Calculated properties

BiSc₂SbTe₆ [Pm, No. 6] was studied in LDA (remark: doubtful: it includes the strain energy of another functional's geometry), where its heat of formation equals -0.7 eV atom⁻¹.
Within TM, NiSc [Pm3̄m, No. 221] (remark: doubtful: it includes the strain energy of another functional's geometry) is found to have a heat of formation of -0.4 eV atom⁻¹. In the lab, NiSc (Pm-3m) shows a formation enthalpy of -89.3 kJ/mol (give or take 0.024, by direct synthesis calorimetry).
Within LDA, ordered Hg₀.₂₅Zn₀.₇₅Se₀.₅Te₀.₅ [R3m, No. 160] (remark: doubtful: it includes the strain energy of another functional's geometry) is found to have a heat of formation of -0.4 eV atom⁻¹.
MoZr₅ [P4/mmm, No. 123] was studied in PBEsol, where its heat of formation equals 0.0 eV atom⁻¹.
ZnNaRbS₂ [C2/c, No. 15] was studied in r2SCAN, where its heat of formation equals -1.2 eV atom⁻¹.
Within r2SCAN+SOC, GaSr₂SbP [P2₁/m, No. 11] (remark: doubtful: it includes the strain energy of another functional's geometry) is found to have a heat of formation of -1.0 eV atom⁻¹.
ordered Cs₀.₅Rb₁.₅PdSe₂ [Cm, No. 8] was studied in HSE06, where its heat of formation equals -1.0 eV atom⁻¹.
Zn₂CoTi₃ [P4/mmm, No. 123] was studied in r2SCAN, where its heat of formation equals -0.2 eV atom⁻¹.